Task: estimate the HSE06 result for Bi7WAs8S24 (space group P1).
Answer: calculated band gap 1.2 eV

Task: estimate the r2SCAN result for KAu (potassium auride) (space group Pm-3m).
Answer: calculated band gap 0.0 eV

Q: What does r2SCAN give for ZrGeTe3 (space group R-3)?
A: The calculated band gap is 0.1 eV.

Q: What does HSE06 give for NaPO2NH (space group R-3)?
A: The calculated band gap is 6.9 eV.

Task: estimate the r2SCAN result for Mg2Si2As3P (space group C2).
Answer: calculated band gap 1.5 eV

Task: estimate the G0W0 with spin-orbit coupling result for NaTi2SbO6 (space group P4mm).
Answer: calculated band gap 3.9 eV

Q: What does HSE06 give for SrCo4O8 (space group R-3m)?
A: The calculated band gap is 2.1 eV.

Q: What does DD-r2SCANH with spin-orbit coupling give for BaTi6O13 (space group P-1)?
A: The calculated band gap is 4.7 eV.

Q: What does HSE06 give for Mo2O3 (molybdenum sesquioxide) (space group R-3c)?
A: The calculated band gap is 0.4 eV.

Q: What does HSE06 give for TlAgTi4(PO4)6 (space group R-3)?
A: The calculated band gap is 4.0 eV.

Q: What does G0W0 with spin-orbit coupling give for Tl2InGaTe4 (space group I-42m)?
A: The calculated band gap is 1.1 eV.
In experiments on Tl2InGaTe4 (alloy, I4/mcm), the band gap is 0.85 eV (thermal gap from resistivity and Hall carrier density).

Q: What does an optimally tuned hybrid with spin-orbit coupling give for pyrochlore scandium pyrogermanate?
A: The calculated band gap is 6.3 eV.

Task: estimate the HSEsol result for Cu3TaSe2S2 (space group Cmm2).
Answer: calculated band gap 2.6 eV

Q: What does G0W0 with spin-orbit coupling give for CaCd7Zn8Se8S8 (space group P1)?
A: The calculated band gap is 1.9 eV.

Task: estimate the r2SCANh result for NaBeSb (space group P63/mmc).
Answer: calculated band gap 1.6 eV

Task: estimate the r2SCAN result for Sc5Sb4Se (space group R-3m).
Answer: calculated band gap 0.0 eV

Task: estimate the HSE06 result for CdZrBr6 (space group P-31c).
Answer: calculated band gap 3.6 eV

Q: What does HSE06 give for Mg2SeS (space group R-3m)?
A: The calculated band gap is 2.9 eV.

Task: estimate the HSE06 result for AgAl3As2Se2 (space group P-4m2).
Answer: calculated band gap 2.1 eV

Task: estimate the r2SCANh result for AgB3O5 (space group Pna21).
Answer: calculated band gap 3.7 eV

Task: estimate the HSE06 result for hexagonal lithium peroxide.
Answer: calculated band gap 4.4 eV
Measurements on it find an optical gap of 3.0 eV (powder, 295 K, UV/Vis diffuse reflectance).

Q: What does r2SCANh give for GaTi8Nb8Sb7O48 (space group P1)?
A: The calculated band gap is 3.3 eV.

Q: What does r2SCANh give for Bi3InTa4O16 (space group P2)?
A: The calculated band gap is 4.0 eV.

Task: estimate the GW (G0W0 from r2SCAN) result for cubic scandia (space group Ia-3).
Answer: calculated band gap 6.5 eV
When it is measured, the band gap is 6.0 eV (approximate).

Task: estimate the HSE06 result for MgHgSn2As4 (space group I-4).
Answer: calculated band gap 0.5 eV

Task: estimate the HSE06 result for Cu16Zn8Sn7RuSe24S8 (space group P1).
Answer: calculated band gap 1.1 eV

Task: estimate the an optimally tuned hybrid with spin-orbit coupling result for wurtzite zinc(II) oxide.
Answer: calculated band gap 3.2 eV
Measurements on ZnO (P63mc) find a band gap of 3.2 eV (300 K).

Task: estimate the HSE06 result for ferroelectric lithium tantalate.
Answer: calculated band gap 5.4 eV
Measurements on it find a band gap of 4.7 eV.

Q: What does HSE06 give for K3AuGe4 (space group Pmmn)?
A: The calculated band gap is 1.2 eV.

Task: estimate the HSE06 result for Ta2Pd3S8 (space group Pbam).
Answer: calculated band gap 1.5 eV

Task: estimate the HSE06 result for CaZnOS (space group P63mc).
Answer: calculated band gap 4.1 eV
In the lab, it shows a band gap of 3.7 eV (experimental value quoted from Sambrook et al. 2007).

Q: What does r2SCAN+U give for Cu23CrO24 (space group P-1)?
A: The calculated band gap is 1.0 eV.